Calculated properties

Li2NbSbO6 (R-3)
functional: HSE06 hybrid DFT
formation energy per atom: -2.2 eV atom⁻¹

Ga₄C₃ (R3̄m)
functional: HSE06 hybrid DFT
formation energy per atom: 0.5 eV atom⁻¹

tetragonal MoBaO₄
functional: HSE06 hybrid DFT
formation energy per atom: -2.6 eV atom⁻¹
experiment: formation enthalpy -1550 kJ/mol (scheelite, tetragonal, powder, 298.15 K, solution calorimetry)

Zr4Al7B (P-6m2)
functional: PET-OMAD-S (machine-learned potential)
formation energy per atom: -0.4 eV atom⁻¹

BaNb2O6 (C2/m)
functional: r2SCAN+D3(BJ)
formation energy per atom: -3.1 eV atom⁻¹

Ag₂BaGeS₂Te₂ (C2)
functional: r2SCAN+SOC
formation energy per atom: -0.8 eV atom⁻¹

PbAg₂GeCl₆ (R3)
functional: MACE-MPA-0 (machine-learned potential)
formation energy per atom: -0.9 eV atom⁻¹

Co₃Fe₆SiGe₂ (C2/m)
functional: r2SCAN meta-GGA
formation energy per atom: -0.1 eV atom⁻¹

ZnNaSb (F4̄3m)
functional: DFT (PBEsol)
formation energy per atom: -0.1 eV atom⁻¹

Ti₄C₂GeAl (P6̄m2)
functional: WC
remark: doubtful: it includes the strain energy of another functional's geometry
formation energy per atom: -0.8 eV atom⁻¹

CoIrV₆ (Pm3̄)
functional: PET-OMat-S (machine-learned potential)
formation energy per atom: -0.3 eV atom⁻¹

Ag₆S₂Se (I4/mmm)
functional: HSE06 hybrid DFT
formation energy per atom: -0.1 eV atom⁻¹